[PET-OMat-S (machine-learned potential)] orthorhombic MnB4 (Pnnm), +1% biaxial strain in the (100) plane: ΔE vs. the undeformed cell = 2.880 meV/atom, ⟨σ_∥⟩ (tension positive) = 6.255 GPa
[G0W0+BSE] monoclinic La2ScAlO6 (C2/m): RI at 589 nm (incl. excitons) = 2.192
[DFT-LDA] tetragonal NbAu (P4/mmm): volume per atom = 17 Å3/atom
[rSCAN] monoclinic GaAl5P4N2 (Cm) (remark: doubtful: it includes the strain energy of another functional's geometry): heat of formation = -0.7 eV/atom
[MACE-MPA-0 (machine-learned potential)] rhombohedral MgHf2N (R3m) (remark: without LO-TO splitting): highest Γ-point phonon frequency = 409 cm^-1
[PET-OMAD-S (machine-learned potential)] cubic NbMo (Pm-3m), -1% uniaxial strain along [110]: volume per atom = 16 Å3/atom
[DFT-LDA] rhombohedral Mg2CoCuO6 (R3), on the lattice of Mg2IrCuO6: total magnetic moment per atom = 0.2 μ_B/atom
[PBE0] trigonal InAl5As4P2 (P3m1): volume per atom = 23 Å3/atom
[optB86b-vdW+U] CuAuBi2Te6 (Cm), +2.4% uniaxial strain along [001]: theoretical electronic band gap = 0.0 eV
[MACE-MPA-0 (machine-learned potential)] trigonal Mg2SiSe4 (P-3m1): lowest zone-centre optic mode frequency (negative when imaginary) = 50.95 cm^-1
[DFT (r2SCAN)] ZrGe2 (P6/mmm): electronic density of states near the Fermi level (within about 0.2 eV) = 0.516 states/eV per atom, ⟨v_F⟩ = 6.981 10⁵ m/s, relative total energy (P6222 phase taken as zero) = 418.0 meV/atom
[hybrid DFT (HSE06)] monoclinic SrHg2InBi (C2/m), +2% biaxial strain in the (010) plane, other dimensions held: theoretical electronic band gap = 0.0 eV
[DFT (PBEsol)] trigonal RbInBiH (P3m1): G_VRH = 11.53 GPa, E_VRH = 28.96 GPa, single-crystal elastic constant C11 = 52.17 GPa, single-crystal elastic constant C12 = 19.52 GPa, single-crystal elastic constant C13 = 10.43 GPa, single-crystal elastic constant C33 = 18.96 GPa
[hybrid DFT (HSE06)] alpha-SrSiO3 (C2/c), -1% biaxial strain in the (010) plane: theoretical lowest direct bandgap = 6.523 eV
[PET-OMat-S (machine-learned potential)] orthorhombic TiNbCo5Al (Pmm2): volume per atom = 12 Å3/atom
[vdW-DF2] tetragonal PdNiInSn (P4mm): electronic density of states near the Fermi level (within about 0.2 eV) = 0.460 states/eV per atom, ⟨v_F⟩ = 6.189 10⁵ m/s
[mBJ] In2Ti2O7 (C2/m) (remark: doubtful): electron effective mass m* = 1.98 mₑ
[DFT (PBEsol)] wurtzite HgS: bulk modulus = 60 GPa; vs measured: HgS (cinnabar): bulk modulus = 19.4 GPa (isothermal, powder XRD)
[DFT (PBEsol)] tetragonal YAuZn2Ge (I4mm), on the lattice of CaAuZn2Ge: theoretical electronic band gap = 0.0 eV
[DFT (r2SCAN)] A15 Cr3Pt (Pm-3n), +1.5% biaxial strain in the (111) plane: lattice parameter a = 4.645 Å, calculated density = 11.64 g/cm³, average nearest-neighbor distance ⟨d_NN⟩ = 2.390 Å, minimum first-shell distance around Pt = 2.590 Å, first-shell Pt bond distance (max.) = 2.604 Å, out-of-plane strain normal to (111) = -1.997 %; vs measured: unstrained Cr3Pt (Pm-3n): a = 4.712 Å (diffraction)
[PET-OMat-S (machine-learned potential)] C40 TiSi2 (P6_222), +1.5% uniaxial strain along [1-100], other dimensions held: ΔE vs. the undeformed cell = 2.539 meV/atom, uniaxial stress σ (positive in tension) = 3.762 GPa
[DFT (PBEsol)] tetragonal TiPt2Al (P4/mmm), -3% biaxial strain in the (001) plane, other dimensions held: electronic density of states near the Fermi level (within about 0.2 eV) = 0.523 states/eV per atom, ⟨v_F⟩ = 4.359 10⁵ m/s, ΔE vs. the undeformed cell = 39.03 meV/atom, ⟨σ_∥⟩ (tension positive) = -15.67 GPa
[DFT (PBEsol)] triclinic Zr2Mo3WO16 (P1), +1% biaxial strain in the (001) plane (remark: doubtful): directionally averaged hole effective mass (harmonic mean) = 2.265 mₑ
[DFT (r2SCAN)] rhombohedral Ru6Al (R-3): calculated density = 10.66 g/cm³, average nearest-neighbor distance ⟨d_NN⟩ = 2.550 Å, lattice parameter a = 11.24 Å, lattice parameter c = 2.705 Å, avg. NN distance at the Ru site (14 neighbors) = 2.833 Å